First-principles data

With r2SCAN + spin-orbit coupling, we obtain for K2CaCuCl5 (Cmc21) a spin splitting ΔEVB of 24 meV, a k-linear spin-splitting coefficient of the valence band of 0.28 eV Å and a conduction-band spin splitting of 0.00 meV.
Calculations on YVSbO₆ (Cc) with hybrid DFT (HSE06) yield a theoretical smallest valence-to-conduction band separation at the same k-point of 3.00 eV and a theoretical band gap including spin-orbit coupling of 2.85 eV.
With DFT (r2SCAN), we obtain for MoCr₂Si (P4₂/mmc) (remark: With all its spins parallel, the crystal lies 73 meV per spin above this order in r2SCAN, which is far less than in the model. So its spins don't follow the model, and none of these values can be relied on) an average on-site plus induced spin moment μs per Cr of 1.63 μB.
Calculations on MnFe₂Cl₆ (Ibam) with r2SCAN+U+rVV10 yield an average QTAIM atomic volume of Mn of 13.8 Å3, an average QTAIM atomic volume of Fe of 11.2 Å3 and an average QTAIM atomic volume of Cl of 27.2 Å3.
With DFT (r2SCAN), we obtain for Ag₂Au₆Zn₃ (C2/m) a DOS(EF) of 0.25 per eV per atom.
With r2SCAN+rVV10, we obtain for ZrNb6Cl18 (R-3) an EFG Vzz (Zr) of -0.59 ×10²¹ V/m², an electric field gradient asymmetry η at the zirconium nucleus of 0.00, a magnitude of CQ(Zr) of 2.51 MHz, a highest pure quadrupole resonance frequency of zirconium of 0.752 MHz, an EFG Vzz (Nb) of -1.55 ×10²¹ V/m² and an electric field gradient asymmetry η at the niobium nucleus of 0.03.
With DFT (r2SCAN), we obtain for Hf₃NiAu₂Al₃ (P-62m) a compression modulus of 155 GPa.
With r2SCAN+rVV10 shifted to the HSE06 gap, we obtain for C2H9N5O7 (P-1) a n(0) of 1.83, a high-frequency relative permittivity of 3.34, a real part of the complex refractive index at 589 nm of 1.93, an optical anisotropy Δn in the long-wavelength limit of 0.516, a birefringence value (Δn) at λ = 589 nm of 0.643 and an Abbe no. of 8.1.
With DFT (r2SCAN), we obtain for Mg₄AuSn (R-3m) a plasma frequency ωp of 5.10 eV, a Fermi velocity vF (rms) of 7.96 ×10⁵ m/s, an electrical resistivity times electron MFP of 16.5 ×10⁻¹⁶ Ω m², an ωp,min of 5.05 eV, a maximum Drude plasma frequency of 5.20 eV and a ρλ product along the best axis of 15.8 ×10⁻¹⁶ Ω m².
Calculations on NiPd₃Se₄ (P4₂/m) with DFT (r2SCAN) yield a Ni 3d PDOS at EF (states/eV/Ni atom) of 0.13, a Pd 4d PDOS at EF (states/eV/Pd atom) of 0.020 and a Se 4p PDOS at EF (states/eV/Se atom) of 0.034.
Calculations on B31 rhodium monogermanide with DFT (r2SCAN) yield a formation energy of -0.56 eV per atom. Measurements on it find a formation enthalpy of -113.8 kJ/mol (direct synthesis calorimetry).
Calculations on Ta2VC2 (C2/m) with DFT (r2SCAN) yield an absorptive part of the interband relative permittivity at 0.5 eV of 55, an absorptive part of the interband relative permittivity at 0.75 eV of 37, an absorptive part of the interband relative permittivity at 1 eV of 33, an absorptive part of the interband relative permittivity at 1.25 eV of 30, an absorptive part of the interband relative permittivity at 1.5 eV of 26 and an absorptive part of the interband relative permittivity at 2 eV of 18.